Formula, Symmetry, System, Theory, Remark, Result, measured
ZnNi₂Co₂O₅, R3̄m, -, r2SCAN+U, -, bulk modulus of elasticity 201 GPa; G-modulus 88 GPa; Young's modulus E 230 GPa, -
LiAlSiS₄, Pc, -, r2SCAN meta-GGA, -, crystallographic density Dx 2.13 g/cm3; E_hull (compound itself excluded from the hull) 19 meV/atom; cohesive energy 4.24 eV/atom, -
TlBiO2, P4/nmm, -, r2SCAN+rVV10, -, net spin moment 0.0 μ_B/atom, -
Ti₂Ga₃, P4/m, -, r2SCAN meta-GGA, -, mean atomic volume 15 Å³/atom, volume 15.84 Å³/atom (diffraction)
Li₅CuO₄, C2/m, -, r2SCAN meta-GGA, -, calculated band gap 1.3 eV, -
CrTiO₃, P1̄, -, r2SCAN+rVV10, -, calculated direct band gap 0.36 eV, -
PrMn₃Te₂O₁₂, P1, -, r2SCAN meta-GGA, 4f moments left out; the magnetic order is undecided, net spin moment 0.0 μ_B/atom, -
SiPNCl₆, P1̄, -, r2SCAN+rVV10, -, calculated direct band gap 3.97 eV, -
Li₃AgGe, P6₃mc, -, r2SCAN+rVV10, -, formation energy from the elements -0.3 eV/atom, -
diarsenic trisulfide, P6₃cm, -, vdW-DF-cx, -, net spin moment 0.0 μ_B/atom, -
MgAgPb, F4̄3m, -, r2SCAN meta-GGA, -, net spin moment 0.0 μ_B/atom, -
Bi₂Th₃O₈I₂, I4/mmm, -, HSE06 hybrid DFT, -, calculated direct band gap 2.83 eV, -
nickel monogermanide, P6₃/mmc, -, r2SCAN meta-GGA, -, crystallographic density Dx 7.93 g/cm3; E_hull (compound itself excluded from the hull) 28 meV/atom; cohesive energy 4.50 eV/atom; D(EF) 0.44 per eV per atom, -
Sc₃B₅C, P6̄2m, compare: elements, DFT-LDA, -, volume in the local-density approximation 9.20 Å³/atom; E_form calculated within the LDA -0.901 eV/atom, -
LiMnBO3, P-6, -, HSE06 hybrid DFT, -, calculated band gap 4.2 eV, -
Co₂Be₇Si₂, P3m1, -, DFT (PBE), -, formation energy from the elements -0.2 eV/atom, -
monoclinic sodium hexafluoroscandate, -, -, r2SCAN meta-GGA, -, mean atomic volume 13 Å³/atom, volume 13.20 Å³/atom (diffraction)
caesium pertechnetate, I4₁/a, -, DFT (PBE), -, mean atomic volume 23 Å³/atom, -
Y₄Rh₇Ge₆, Im3̄m, -, r2SCAN meta-GGA, -, crystallographic density Dx 8.60 g/cm3; cohesive energy 5.58 eV/atom; D(EF) 0.514 per eV per atom, -
Ca₂CdAsP, Cmc2₁, -, HSE06 hybrid DFT, -, calculated band gap 1.8 eV, -
Al₃O₄F, Cc, -, r2SCAN+rVV10, -, G-modulus 126 GPa; Young's modulus E 314 GPa, -
ordered CaTe₀.₂₅Se₀.₂₅S₀.₅, R3̄m, -, r2SCAN meta-GGA, -, formation energy from the elements -2.3 eV/atom, -
HfNi₃B₄, P6₃/m, -, DFT (PBE), -, net spin moment 0.0 μ_B/atom, -
Ag₃B₅O₉, P2₁2₁2₁, -, r2SCAN meta-GGA, -, G-modulus 47 GPa; Young's modulus E 119 GPa, -